First-principles data

| crystal | symmetry | system | theory | result | observed |
|---|---|---|---|---|---|
| (001) ordered Ge0.5Si0.5O2 surface | No. 4 | film thickness 21.1 Å | PBE0@PBE | theoretical smallest direct gap 5.614 eV | - |
| YB2C2 | No. 127 | - | PET-OMat-S (machine-learned potential) | volume 10.2 Å³ per atom | - |
| rhombohedral CsGeCl3 | R3m | - | DFT (r2SCAN) | volume 32.1 Å³ per atom | - |
| boron nitride (BN) | No. 42 | free-standing 2D crystal, 1-layer slab | HSE06@PBE | theoretical smallest direct gap 6.120 eV | BN (hexagonal layered, P63/mmc): smallest direct gap = 6.36 eV (film, 300 K, photocurrent excitation spectroscopy) |
| Mg2GeSiN4 | Pc | neutral N vacancy (site 3 of 4), 32-atom cell | HSEsol | theoretical widest gap near the Fermi level 1.842 eV; theoretical gap between filled and empty levels 1.141 eV; net spin moment of the cell 1 μB; largest spin moment on one atom 0.150 μB | - |
| nickel gallium sulfide (NiGa2S4) | - | neutral Ni vacancy defect (VNi) in a sheet, supercell of 28 atoms | DFT-PBE | work function 4.97 eV | - |
| Ta3MoSe8 | Cm | - | r2SCAN+D3(BJ) | lattice constant a 25.68 Å; lattice constant b 3.417 Å; lattice constant c 5.936 Å; β of the conventional cell 94.39 ° | - |
| (100) theta-alumina surface | - | film thickness 11.4 Å | PBE+D3(BJ) | electron affinity 2.27 eV | Al2O3 (phase not stated): electron affinity = 1.35 eV |
| PdSe2 | Pa-3 | (001) surface, 12.5 Å film | DFT (r2SCAN) | surface energy 0.27 J/m² | - |
| ilmenite-type MgMnO3 | - | - | DFT-PBEsol | largest spin moment on one atom 2.650 μB | ordered moment = 2.527 μB (for Mn, 3 K, powder neutron diffraction) |
| SnSi9Ge2 | Fmm2 | - | DFT (r2SCAN) | mean distance from Ge to its 4 nearest neighbours 2.410 Å | - |
| Sc2In | No. 194 | - | DFT (LDA) | density of states within about 0.2 eV of the Fermi level 1.401 states/eV per atom | - |